Calculated properties

Experiment gives Fe2P (Pnma) a density of 6.86 g/cm³ (allabogdanite). With GGA-PBE, we obtain for allabogdanite (Fe2P) (Pnma) a density of 7.29 g/cc, a ΔE vs. competing phases of -28 meV/atom, a cohesive energy (E_coh) of 4.91 eV per atom and a N(E_F) of 1.06 per eV per atom.
With HSE, we obtain for lead sulfate (I41/a) a theoretical band gap of 5.49 eV.
Experimentally, Gd2O3 (Ia-3) has a density of 7.61 g/cm³. Experimentally, Gd2O3 (C2/m) has an optical gap of 5.1 eV (roughly, at an unstated temperature, by electron energy-loss spectroscopy, on a thinned polycrystal). Calculations on Gd2O3 (Ia-3) with HSE yield a theoretical minimum direct band gap of 5.27 eV and a density of 7.64 g/cc.
Calculations on Sr4GeAs4 (P-43n) with r²SCAN yield a mean atomic volume of 29.4 Å³ per atom.
Calculations on Y2LuO3Cl3 (Pmmn) with r2SCAN+D4 yield an E_form of -3.43 eV per atom.
With r2SCAN+rVV10, we obtain for Mo5K2O15 (C2/m) a magnetization M of 0.00 μB per atom.
With HSE, we obtain for TbLiO2 (Pnma) an E_form of -3.01 eV per atom.
Calculations on ZnCeF6 (R-3) with r2SCAN+U yield a magnetization M of 0.00 μB per atom.
Calculations on SbSeCl9 (C2/m) with r2SCAN+D4 yield a mean atomic volume of 29.9 Å³ per atom.
Calculations on AuYSb (F-43m) with r²SCAN yield an E_form of -0.81 eV per atom.
Calculations on Tc2LaKO6 (P4/mmm) with r²SCAN yield a density of 6.28 g/cc and a cohesive energy (E_coh) of 5.76 eV per atom.
Calculations on PdNiF4 (P-421m) with r2SCAN+U yield a shear modulus G of 24 GPa and a Young's modulus of elasticity of 68 GPa.